Within r²SCAN, B3 ZnO is found to have a mean atomic volume of 11.8 Å³ per atom. Experiment gives ZnO (P63mc) a volume of 11.90 Å³/atom (293 K, diffraction).

trigonal Ga2AlN3 [P3m1, #156] (uniaxially strained by +1.6% along [0001]) was studied in revPBE, where its mean atomic volume equals 12.0 Å³ per atom.

Within LDA, cubic ordered Sn0.125Si0.875 [P-43m, #215] is found to have a mean atomic volume of 21.2 Å³ per atom.

Within revPBE, zinc-blende AlP [F-43m, #216] is found to have a mean atomic volume of 21.2 Å³ per atom.

Within PET-OMAD-S (machine-learned potential), NaCl-type AlAs is found to have a mean atomic volume of 18.0 Å³ per atom. As measured, AlAs (F-43m) has a volume of 22.67 Å³/atom (diffraction).

TiHfCN [P4/mmm] (-1.6% biaxial strain in the (100) plane) was studied in SevenNet-l3i5 (machine-learned potential), where its mean atomic volume equals 11.0 Å³ per atom.

ZrTi3O8 [C222] was studied in GGA-PBEsol, where its mean atomic volume equals 12.1 Å³ per atom.

Within LDA, orthorhombic ordered W0.5Mo0.5 [Cmme, #67] ((001) plane strained biaxially by +0.8%) is found to have a mean atomic volume of 15.5 Å³ per atom.

rhombohedral BaTiO3 (pressure: 12 GPa) was studied in LDA (remark: doubtful), where its mean atomic volume equals 11.6 Å³ per atom. As measured, BaTiO3 (R3m) at ambient pressure has a volume of 12.84 Å³/atom (diffraction).

Within LDA, hcp Y [P6_3/mmc, #194] (uniaxially strained by -1.5% along [11-20]) is found to have a mean atomic volume of 29.9 Å³ per atom. As measured, unstrained Y (P63/mmc) has a volume of 33.18 Å³/atom (diffraction).

Within GGA-PBE, trigonal ordered CdSe0.5Te0.5 [P3m1, #156] is found to have a mean atomic volume of 33.1 Å³ per atom.

monoclinic CoSO4F [C2/c, #15] was studied in PBE+U, where its mean atomic volume equals 12.4 Å³ per atom.

Within MACE-MPA-0 (machine-learned potential), palmierite-type Sr3V2O8 (uniaxially strained by -1.2% along [0001]) is found to have a mean atomic volume of 14.7 Å³ per atom. Experimentally, unstrained Sr3V2O8 (R-3m) has a volume of 14.10 Å³/atom (diffraction).

α-Ga2O3 was studied in PET-OMAD-S (machine-learned potential), where its mean atomic volume equals 9.7 Å³ per atom. When Ga2O3 (C2/m) is measured, the volume is 10.44 Å³/atom (273 K, diffraction).

RbWP2F [P4/mmm] was studied in optB86b-vdW, where its mean atomic volume equals 20.0 Å³ per atom.

Bi2RuAlO6 [I4/m] was studied in LDA, where its mean atomic volume equals 11.1 Å³ per atom.

Within r²SCAN, ZrSiS4 [R-3m] is found to have a mean atomic volume of 17.8 Å³ per atom.

trigonal ordered Zn0.5Hg0.5Te [P3m1, #156] was studied in r²SCAN, where its mean atomic volume equals 31.8 Å³ per atom.

Within AM05, rhombohedral ordered ScIn0.5Al0.5O3 [R3, #146] is found to have a mean atomic volume of 11.1 Å³ per atom.

Within GGA-PBEsol, Cu5NiSn2 [Amm2] (-1% biaxial strain in the (010) plane) is found to have a mean atomic volume of 13.5 Å³ per atom.

hexagonal TaSbI [P-6m2, #187] was studied in r2SCAN+D3(BJ), where its mean atomic volume equals 26.3 Å³ per atom.

Within PET-OMAD-S (machine-learned potential), orthorhombic ordered Ti0.5Zr0.5Ge [Cmmm, #65] (pressure: 5 GPa) is found to have a mean atomic volume of 16.4 Å³ per atom.

Mn6GaO8 [R-3m] was studied in PBE+U, where its mean atomic volume equals 14.7 Å³ per atom.

Within PBE+D3(BJ), trigonal ordered In0.25Ga0.75Se0.75S0.25 [P3m1, #156] is found to have a mean atomic volume of 24.9 Å³ per atom.